HfZrMoAu [F-43m]
functional: DFT-PBEsol
average volume per atom: 18 A^3/atom

CaRuPb2O6 [R-3]
functional: BLYP
average volume per atom: 15 A^3/atom

HgBe7S5Se3 [P3m1]
functional: r²SCAN+SOC
average volume per atom: 17 A^3/atom

Cu3AsS4 [P-43m], +1% uniaxial deformation along [110]
functional: DFT-PBEsol
average volume per atom: 18 A^3/atom
lab value: unstrained Cu3AsS4 (Pmn21): volume = 18.37 Å³/atom (diffraction)

ZnTl2Cl2 [I4/mmm]
functional: PET-MAD-S 1.6 (machine-learned potential)
average volume per atom: 37 A^3/atom

Pb5SnTe6 [C2/m]
functional: DFT-r2SCAN
average volume per atom: 34 A^3/atom

stannite Ag2CdSnSe4, +1.5% (110) biaxial strain
functional: DFT-HSE06
average volume per atom: 29 A^3/atom

ordered Mg0.75Hg0.25S [Cmmm]
functional: vdW-DF3-opt1
average volume per atom: 18 A^3/atom

BeAg2GeO4 [I-4]
functional: DFT-HSE06
average volume per atom: 12 A^3/atom

Ga3In2P4Sb [Cm]
functional: HSE03
average volume per atom: 24 A^3/atom

Al3AsSb2 [I-4m2], -1.2% (001) biaxial strain
functional: optB86b-vdW
average volume per atom: 27 A^3/atom

B-Ta2O5 [C2/c]
functional: r²SCAN+D3(BJ)
average volume per atom: 12 A^3/atom
lab value: Ta2O5 (Pmmm): volume = 12.73 Å³/atom (diffraction)

ordered Mg0.5Zn0.5Se [P-4m2], external pressure of 6 GPa
functional: HSE03
average volume per atom: 23 A^3/atom

Mg3Ga2O6 [R3m]
functional: MACE-MPA-0 (machine-learned potential)
average volume per atom: 12 A^3/atom

ZrNbRuC [P63mc]
functional: DFT-PBEsol
average volume per atom: 14 A^3/atom

WMoRuNi [P-1]
functional: DFT-PBEsol
average volume per atom: 14 A^3/atom

In7NP6 [I-4m2]
functional: GFN1-xTB (tight binding)
average volume per atom: 25 A^3/atom

BaWF6 [R-3m]
functional: DFT-PBEsol
remark: doubtful: it relaxed to a cell whose proportions differ from the given one's by over 8%
average volume per atom: 15 A^3/atom

NiBi2 [C2/m], +1.6% uniaxial deformation along [001]
functional: HISS
average volume per atom: 23 A^3/atom

Ag2CdGeS4 [I-42m]
functional: PBEsol+D3(BJ)
average volume per atom: 22 A^3/atom

AlSiCN [P3m1], -2.4% uniaxial deformation along [11-20]
functional: DFT-PBEsol
average volume per atom: 10 A^3/atom

KAgPCl6 [C2]
functional: DFT (LDA)
remark: doubtful: it relaxed to a cell whose proportions differ from the given one's by over 8%
average volume per atom: 24 A^3/atom

HfZrSn2As2 [P4mm]
functional: optPBE-vdW
average volume per atom: 22 A^3/atom

ordered Cd0.5Hg0.5S [P3m1], 3/3 superlattice
functional: DFT-r2SCAN
average volume per atom: 26 A^3/atom

DyAlO3 [R-3c]
functional: DFT-PBEsol
average volume per atom: 10 A^3/atom

KMgSb [P4/nmm]
functional: AM05
average volume per atom: 32 A^3/atom
lab value: volume = 31.65 Å³/atom (diffraction)

AlNH2 [Cm]
functional: PET-MAD-S 1.6+D3(BJ) (machine-learned potential)
average volume per atom: 10 A^3/atom

ScCu2Au2Sn [Imm2]
functional: GAM
average volume per atom: 18 A^3/atom

B3N2P [I-4m2], +0.75% (110) biaxial strain
functional: DFT-PBEsol
average volume per atom: 8 A^3/atom

L10 ZnPt
functional: DFT-HSE06
average volume per atom: 14 A^3/atom
lab value: volume = 14.40 Å³/atom (diffraction)

Zn6S5Te [Cm]
functional: DFT-HSE06
average volume per atom: 21 A^3/atom

HfZr2Cu [P4/mmm], +0.8% (001) biaxial strain
functional: DFT (LDA)
average volume per atom: 19 A^3/atom